Within HSE, MgB4 (Pnma) (+3.6% biaxial strain in the (001) plane, other dimensions held) is found to have an electron effective mass of 0.43 m₀.
Ga8Te5Se3 (Pm) (Pm order with 47% unlike pairs) was studied in rev-vdW-DF2, where its mean atomic volume equals 29 Å³/atom.
C4F6 (R-3m, no. 166) (+1% biaxial strain in the (0001) plane) was studied in HSE06+D3, where its mean atomic volume equals 14 Å³/atom.
Within MACE-MPA-0 (machine-learned potential), LaScAl2O6 (P-3m1) is found to have a G_Hill of 63.40 GPa, an E_Hill of 167.2 GPa, an elastic stiffness constant C11 of 192.2 GPa, an elastic stiffness constant C12 of 114.1 GPa, an elastic stiffness constant C13 of 134.7 GPa and an elastic stiffness constant C33 of 258.8 GPa.
Within SevenNet-l3i5+D3(BJ) (machine-learned potential), Ag4TeF2 (I4/mmm, no. 139) is found to have a minimum optical phonon frequency ω_min at the Γ point (imaginary modes negative) of -73.73 1/cm.
Within DFT-LDA, lithium hexafluoroplatinate(IV) (Fm-3m, no. 225) is found to have a mean atomic volume of 12 Å³/atom. As measured, Li2PtF6 (P21/c) has a volume of 11.02 Å³/atom (diffraction).
Mg3HgSe4 (Pmm2) was studied in r²SCAN (remark: doubtful), where its hole effective mass m_h* harmonically averaged over directions equals 0.743 m₀.
Within r²SCAN, HfZrB (P2/m, no. 10) (-0.8% biaxial strain in the (001) plane) is found to have a D(E) averaged from about 0.4 eV below to about 0.4 eV above E_F of 0.563 states/eV per atom, an elastic strain energy of 2.179 meV/atom and a ⟨σ_∥⟩ (tension positive) of -2.644 GPa.
FeCo7 (Pmmm, no. 47) was studied in r²SCAN, where its formation energy from the elements equals 0.0 eV atom⁻¹.
Within GGA-PBEsol, BaMg2Si2O7 (C2/c) (+2% uniaxial strain along [100]) (remark: without LO-TO splitting) is found to have a highest optical phonon frequency at Γ of 1012 1/cm.
Within GGA-PBEsol, Hg2Mg3Te5 (R3m, no. 160) is found to have a hole effective mass m_h* harmonically averaged over directions of 0.126 m₀.
Within GGA-PBEsol, Pd2Ni3In2 (C2/m, no. 12) is found to have a D(E) averaged from about 0.2 eV below to about 0.2 eV above E_F of 0.691 states/eV per atom, a G_Hill of 41.96 GPa, an E_Hill of 116.1 GPa, a Poisson's ratio (Voigt–Reuss–Hill average) of 0.383, a longitudinal acoustic velocity (polycrystalline average) of 4.623 km/s and an isotropic aggregate V_S of 2.011 km/s.
SO3 (Ama2) was studied in DFT-LDA, where its calculated bandgap energy equals 5.1 eV.
strontium stannate (Imma, no. 74) (-1% biaxial strain in the (100) plane) was studied in rigid-ion Morse (force field), where its elastic strain energy equals 2.611 meV/atom and its ⟨σ_∥⟩ (tension positive) equals -3.164 GPa.
V2WC2 (Cmc2_1, no. 36) was studied in SevenNet-l3i5 (machine-learned potential), where its minimum optical phonon frequency ω_min at the Γ point (imaginary modes negative) equals 65.56 1/cm.
carbon diselenide (Pa-3, no. 205) (at 2 GPa) was studied in SOGGA11-X, where its calculated bandgap energy equals 4.6 eV.
MnFe6Co (P4/mmm, no. 123) (+1.5% uniaxial strain along [001]) was studied in GGA-PBEsol, where its D(E) averaged from about 0.2 eV below to about 0.2 eV above E_F equals 1.010 states/eV per atom, its spin polarization near the Fermi level equals 32.64 %, its maximum spin magnetic moment on a single atom equals 2.273 Bohr magnetons, its elastic strain energy equals 1.175 meV/atom and its uniaxial stress σ (positive in tension) equals 2.422 GPa.
Rb2LiCdF6 (Fm-3m) (+0.5% biaxial strain in the (001) plane) was studied in PET-MAD-S 1.6 (machine-learned potential), where its mean atomic volume equals 15 Å³/atom.
Within r²SCAN, Zr6SiSb2 (P-62m) is found to have a formation energy from the elements of -0.8 eV atom⁻¹.
Ti2Bi (I4/mmm, no. 139) (at 2 GPa) was studied in r²SCAN, where its D(E) averaged from about 0.2 eV below to about 0.2 eV above E_F equals 1.022 states/eV per atom.
MgCd5S6 (C222) was studied in GGA-PBEsol, where its mean atomic volume equals 24 Å³/atom.
Within r2SCAN+rVV10, NiAgCu6 (P2/m, no. 10) is found to have a D(E) averaged from about 0.2 eV below to about 0.2 eV above E_F of 0.347 states/eV per atom.
Within DFT-LDA, Ca2Pb4Se3S3 (P2/m) is found to have an electron effective mass of 0.19 m₀.
Within r2SCANh, In2Al2P3Sb (Cm, no. 8) (on the lattice of Ga2Al2P3Sb) is found to have a calculated minimum direct band gap of 1.292 eV.
RuAl2 (I4/mmm, no. 139) (+0.75% biaxial strain in the (100) plane) was studied in HSE, where its elastic strain energy equals 1.540 meV/atom and its ⟨σ_∥⟩ (tension positive) equals 2.674 GPa.
La2Fe2SiGe3 (Cm) was studied in r2SCAN+rVV10, where its D(E) averaged from about 0.4 eV below to about 0.4 eV above E_F equals 0.541 states/eV per atom.
YSc2Sb3 (I4/mmm, no. 139) was studied in PET-OMAD-S (machine-learned potential), where its mean atomic volume equals 26 Å³/atom.
C8H9NSe (P-1) (at 1.5 GPa) was studied in r2SCAN+D3(BJ), where its calculated minimum direct band gap equals 2.063 eV.
chalcopyrite copper gallium sulfide (-0.75% uniaxial strain along [100]) was studied in evGW@r2SCAN, where its calculated bandgap energy equals 2.1 eV. In the lab, unstrained CuGaS2 (chalcopyrite, I-42d) shows a band gap of 2.4 eV (direct).
Within evGW0@r2SCAN, K2TeBrCl5 (I4mm) (+2.4% uniaxial strain along [100]) is found to have a calculated bandgap energy of 4.1 eV.
Within rev-vdW-DF2, WSSe (P3m1, no. 156) (P3m1 order with 13% unlike pairs) is found to have a mean atomic volume of 19 Å³/atom.
HfZr2PtSe8 (P1, no. 1) was studied in r2SCAN+D3(BJ), where its mean atomic volume equals 24 Å³/atom.